Simulation summary

Calculations on GaTi₃O₆ in No. 122 with r2SCAN+U yield a volume per atom of 11.6 A^3/atom.

Calculations on Co₃AuO₆ in No. 2 with r2SCAN+U yield a net magnetization of 0.00 μB/atom.

With r²SCAN, we obtain for cristobalite-type BAsO₄ a volume per atom of 11.4 A^3/atom. Measurements on it find a volume of 11.26 Å³/atom (diffraction).

Calculations on Fe₅O₈ in No. 2 with r2SCAN+U yield a crystal density of 5.08 g/cm^3 and an energy relative to competing phases of 77 meV per atom.

With r²SCAN, we obtain for Cu₅Si₂S in No. 84 a crystal density of 6.10 g/cm^3, an energy relative to competing phases of 257 meV per atom, an E_coh of 3.92 eV/atom and a total DOS at the Fermi energy of 0.23 per eV per atom.

Calculations on CrSi3 in Fmmm with r²SCAN yield a formation energy from the elements of 0.06 eV/atom.

With r²SCAN, we obtain for SrSnO in No. 11 a formation energy from the elements of -1.87 eV/atom.

Calculations on NiCu₆Sn in No. 59 with r²SCAN yield a volume per atom of 12.7 A^3/atom.

With r2SCAN+U, we obtain for Ni₂TiSiO₆ in No. 146 a volume per atom of 9.4 A^3/atom.

With HSE, we obtain for NdMnSbO in No. 129 (remark: 4f levels left out) a calculated smallest direct band-gap energy Eg,dir of 1.46 eV.

Calculations on orthorhombic-I ZrO2 in Pbca with GGA-PBEsol yield an elastic shear modulus of 107 GPa and a modulus of elasticity in tension of 277 GPa. Measurements on ZrO2 (phase not stated) find a shear modulus of 95 GPa (ceramic, 298 K, dense, CaO-stabilised) and a Young's modulus of 200 GPa (ceramic, in tension).

Calculations on MnPd in No. 123 with r²SCAN yield a volume per atom of 14.8 A^3/atom. When MnPd (Pm-3m) is measured, the volume is 15.63 Å³/atom (diffraction).